First-principles data

VTi₃SiC₂ (space group Cmcm, no. 63), in the unit cell of HfTi₃SiC₂ by hybrid DFT (HSE06) => density of states within about 0.4 eV of the Fermi level 0.298 states/eV per atom
Al₂Cu₂ZnTe₆ (space group P1, no. 1) by TM => density of states within about 0.4 eV of the Fermi level 0.456 states/eV per atom
FeSn2 (space group Fmmm) by DFT (r2SCAN) => density of states within about 0.4 eV of the Fermi level 0.369 states/eV per atom, largest spin moment on one atom 2.266 μB; vs experimental value: FeSn2 (I4/mcm): ordered moment 1.7 μB (for Fe, at 5 K)
VLiTe₂ (space group P3m1, no. 156) by MGGAC => density of states within about 0.4 eV of the Fermi level 0.534 states/eV per atom
Ga₂SbAs (space group P6̄m2, no. 187) by DFT (r2SCAN) => density of states within about 0.4 eV of the Fermi level 0.390 states/eV per atom
Al₃B₃N₄As₂ (space group Amm2, no. 38) by optB88-vdW => density of states within about 0.4 eV of the Fermi level 0.134 states/eV per atom
V₂Ti₂SSe₇ (space group P3m1, no. 156) by SOGGA => density of states within about 0.4 eV of the Fermi level 0.486 states/eV per atom, spin polarisation near the Fermi level -15.26 %, largest spin moment on one atom 0.906 μB
Pt₉Nb₂Mg (space group P4/mmm, no. 123) by DFT (LDA) => density of states within about 0.4 eV of the Fermi level 0.532 states/eV per atom
Nb2SnReSe8 (space group Cm), +1.5% uniaxial strain along [010] by DFT (LDA) => density of states within about 0.4 eV of the Fermi level 0.412 states/eV per atom
Sn₃Cu₂AuPd₆ (space group Pmmm, no. 47) by BEEF-vdW => density of states within about 0.4 eV of the Fermi level 0.469 states/eV per atom
Pd₂UGe₂ (space group I4/mmm, no. 139) by DFT (LDA) => density of states within about 0.4 eV of the Fermi level 1.656 states/eV per atom, largest spin moment on one atom 1.931 μB; vs experimental value: ordered moment 2 μB (ThCr2Si2 type, for U)
Ga₆Zn₆Mn (space group C2/m, no. 12) by DFT (r2SCAN) => density of states within about 0.4 eV of the Fermi level 0.350 states/eV per atom, spin polarisation near the Fermi level -19.25 %, largest spin moment on one atom 3.368 μB
CoNb₁₅ (space group Cmmm, no. 65), +0.8% uniaxial deformation along [010] by hybrid DFT (HSE06) => density of states within about 0.4 eV of the Fermi level 0.962 states/eV per atom
CZTS (space group Ama2, no. 40), +1.6% uniaxial deformation along [100] by hybrid DFT (HSE06) => density of states within about 0.4 eV of the Fermi level 0.120 states/eV per atom
Pb₃Ba (space group R3̄m, no. 166) by DFT (PBEsol) => density of states within about 0.4 eV of the Fermi level 0.513 states/eV per atom
TaRuW2Mo2 (space group I4/mmm) by hybrid DFT (HSE06) => density of states within about 0.4 eV of the Fermi level 0.712 states/eV per atom
Mo₁₃Nb₃ (space group Amm2, no. 38), under 10 GPa by hybrid DFT (HSE06) => density of states within about 0.4 eV of the Fermi level 0.428 states/eV per atom
VMn₃Ag₃Se₈ (space group R3̄m, no. 166) by PBEsol+SOC => density of states within about 0.4 eV of the Fermi level 0.498 states/eV per atom, largest spin moment on one atom 3.605 μB, largest orbital moment on one atom, in size 0.051 μB
HfPtVS6 (space group P-31m) by rev-vdW-DF2 => density of states within about 0.4 eV of the Fermi level 0.353 states/eV per atom, spin polarisation near the Fermi level 63.51 %, largest spin moment on one atom 1.025 μB, energy relative to the P312 order -18.00 meV/atom
Al₄Co₄NbTaTi₂ (space group Cm, no. 8) by optB88-vdW => density of states within about 0.4 eV of the Fermi level 0.689 states/eV per atom
Zn₂IrSc₃ (space group P4/mmm, no. 123) by MS1 => density of states within about 0.4 eV of the Fermi level 0.585 states/eV per atom
AgAuTl2Te8 (space group P-1) by DFT (PBEsol) => density of states within about 0.4 eV of the Fermi level 0.524 states/eV per atom
Pd₂Co₂Hf₃Si₅ (space group Pmm2, no. 25) by DFT (PBEsol) => density of states within about 0.4 eV of the Fermi level 0.461 states/eV per atom
Sn₃NbS₂Se₆ (space group P2/m, no. 10), under uniaxial strain of -1.5% in the [001] direction, other dimensions fixed by r2SCAN+rVV10 => density of states within about 0.4 eV of the Fermi level 0.224 states/eV per atom, energy relative to the unstrained cell 2.207 meV/atom, uniaxial stress, positive in tension -1.821 GPa
TiWAl10 (space group P312), +0.5% biaxial strain in the (0001) plane by SCAN+rVV10 => density of states within about 0.4 eV of the Fermi level 0.350 states/eV per atom, spin polarisation near the Fermi level -30.30 %
La₈Sb₃As₂S₃ (space group C2/m, no. 12), -1% uniaxial deformation along [001] by optB88-vdW => density of states within about 0.4 eV of the Fermi level 0.396 states/eV per atom
cobalt(II) telluride (space group I4̄m2, no. 119) by DFT (r2SCAN) => density of states within about 0.4 eV of the Fermi level 1.182 states/eV per atom
Mn₈VW₃ (space group P3m1, no. 156) by DFT (LDA) => density of states within about 0.4 eV of the Fermi level 1.348 states/eV per atom
Co₃U (space group R3̄m, no. 166) by DFT (r2SCAN) => density of states within about 0.4 eV of the Fermi level 1.445 states/eV per atom
C₄H₉Sb₇ (space group P2₁/m, no. 11) by optB88-vdW (remark: doubtful: the cells may differ in a second way, such as a distortion that only some of them made, so their differences needn't come from the stated change) => density of states within about 0.4 eV of the Fermi level 0.147 states/eV per atom
Hf3TiTa4Si4 (space group Amm2), -3% uniaxial strain along [010] by DFT (PBEsol) => density of states within about 0.4 eV of the Fermi level 0.488 states/eV per atom, energy relative to the unstrained cell 18.41 meV/atom, uniaxial stress, positive in tension -11.76 GPa
W₂NbTaSe₆Te₂ (space group P3m1, no. 156) by r2SCAN+rVV10 => density of states within about 0.4 eV of the Fermi level 0.500 states/eV per atom